Calculated properties

PET-OMat-S (machine-learned potential) predicts that substitutional silver on the palladium site in Au₃MgPd₃ (P6₃/m) (site fraction 1/12) has an energy of substitution of 0.2 eV. HSE03 predicts that the (112̄0) facet of AuGaZr (P6₃mc) (4.4 Å thick) (remark: doubtful: it includes the strain energy of another functional's geometry) has a surface energy σ of 1.6 J/m^2. DFT-r2SCAN predicts that a neutral S-on-Sn antisite (site 1 of 2) in TiSn2PtS8 (P2/m) (24-atom cell) has a DOS near EF (about ±0.4 eV) of 0.157 states/eV per atom. DFT-PBEsol gives substitutional cobalt on the magnesium site in rock salt MgSe (site fraction 1/27) a total spin moment per cell of 3 μB and a largest on-site spin moment of 2.301 μB. HISS predicts that Ca₃Co₄Si₄ (I4̄2m) has a DOS near EF (about ±0.4 eV) of 0.401 states/eV per atom. DFT-PBEsol predicts that Ca₂Ir₃RhSn₄ (C222) has a DOS near EF (about ±0.4 eV) of 0.492 states/eV per atom. r2SCAN+rVV10 predicts that a neutral vacancy on the oxygen sublattice (2-fold site) in CsFeO₈S₂ (P3̄) (36-atom supercell) (remark: not the ground state) has a total spin moment per cell of 15 μB and a largest on-site spin moment of 4.069 μB. When In0.25Ga0.75N (alloy, P63mc) is measured, the band gap is 2.55 eV (film, 105 nm, 295 K, optical transmission). DFT-HSE06 gives substitutional cadmium on the indium site in ordered In₀.₂₅Ga₀.₇₅N (R3m) (site fraction 1/4) a calculated maximum gap around the Fermi energy of 1.422 eV and a calculated energy gap between occupied and unoccupied states of 0.000 eV. DFT-HSE06 gives the (010) facet of KNO₂ (P2₁/c) (9.5 Å thick) a surface energy σ of 0.2 J/m^2. r2SCAN+rVV10 predicts that AlBaPd₂ (R3̄m) has a DOS near EF (about ±0.4 eV) of 0.426 states/eV per atom. MACE-MPA-0 (machine-learned potential) gives substitutional gallium on the mercury site (site 1 of 3) in Cd₃Hg₃MgS₇ (P1) (site fraction 1/6) an energy of substitution of -1.1 eV. DFT-PBEsol predicts that a (11-20) film of PdAuCuSn2 (about 9 Å thick (on the ordered crystal's own axes), with Bi for the outermost Sn) has an average nearest-neighbour interatomic distance of 2.658 Å, a distance between the outermost atomic planes of 7.392 Å and a nearest-neighbor distance between a substituted site and the rest of the film of 2.674 Å. B1WC predicts that Na₉Ta₂Te₁₂V (P3m1) has a calculated band gap of 1.3 eV. r2SCAN+SOC gives the (101̄0) facet of GePdPt (P6₃mc) (14.2 Å thick) (remark: doubtful: it includes the strain energy of another functional's geometry) a surface energy σ of 1.7 J/m^2. HSE03 gives a neutral Pd vacancy (next to 4 La and 8 Pd) in LaPd6Bi (P4/mmm) (32-atom cell) a DOS near EF (about ±0.4 eV) of 0.331 states/eV per atom. DFT-PBEsol gives the (001) facet of CSiTi₃ (Pnma) (5.9 Å thick) an electron work function of 4.1 eV. BEEF-vdW predicts that substitutional niobium on the tantalum site in S₂Ta (R3̄m) (site fraction 1/8) has an energy of substitution of 0.0 eV. DFT-HSE06 gives the (100) facet of Ag₂Cl₃Na (I4/mmm) (3.9 Å thick) an average nearest-neighbour interatomic distance of 2.599 Å, a film thickness (nucleus to nucleus) of 2.335 Å and a shortest nearest-neighbor distance of 2.594 Å. DFT-PBEsol predicts that the (100) facet of AgAsO₄Zn (I4̄) (5.0 Å thick) has a surface energy σ of 0.4 J/m^2. r2SCAN+D3(BJ)-ATM gives the (101̄0) facet of InLa₆Sn₂ (P6̄2m) (22.6 Å thick) an electron work function of 2.8 eV. DFT-HSE06 gives AlGa₇N₆P₂ (Pm) a calculated maximum gap around the Fermi energy of 0.486 eV and a calculated energy gap between occupied and unoccupied states of 0.486 eV. DFT-PBEsol predicts that substitutional sulfur on the chlorine site in AgAuBr₄Cl₂Cs₂ (I4/mmm) (site fraction 1/8) has an energy of substitution of 2.5 eV. DFT-r2SCAN gives Co₂P₂Zr (P3̄m1) a DOS near EF (about ±0.2 eV) of 0.814 states/eV per atom. DFT-PBEsol predicts that a thin film exposing the (100) face of IrSn₄ (film thickness ~13 Å) has an electron work function of 4.2 eV. DFT-HSE06 gives the (112̄0) facet of NSnTi₂ (R3m) (6.1 Å thick) a calculated band gap of 0.0 eV. DFT-PBEsol gives ZrFe2Zn20 (Fd-3m) a Voigt-Reuss-Hill Poisson ratio ν_VRH of 0.256, a polycrystalline P-wave velocity of 5.141 km/s, a speed of sound (shear waves, polycrystal) of 2.943 km/s and a Debye temperature from elastic constants of 405.3 K. LDA+U predicts that the (001) facet of NiO₅Ti₂ (Cmcm) (4.9 Å thick) has a conduction band minimum below the vacuum level of 2.8 eV. DFT-HSE06 predicts that InPr₂Pt₂ (P4/mbm) has a magnetic moment per atom of 0.8 μ_B/atom. DFT-HSE06 gives a neutral Ti vacancy in TiSi3TaC5 (P3m1) (40-atom cell, from the pure elements) (remark: doubtful: it includes the strain energy of another functional's geometry) a defect formation energy of 6.5 eV. optB88-vdW gives the (11-20) surface of AlBAs2 (R3m) (9.2 Å film) a calculated band gap of 0.7 eV. DFT-r2SCAN gives neutral oxygen at an interstitial site in Ga₂GePd₈ (Immm) (33-atom supercell) a maximum displacement of a host atom from its unrelaxed position of 0.694 Å. DFT-r2SCAN predicts that the (001) facet of Pt₃V (P2₁/m) (8.9 Å thick) (remark: doubtful) has an electron work function of 5.3 eV.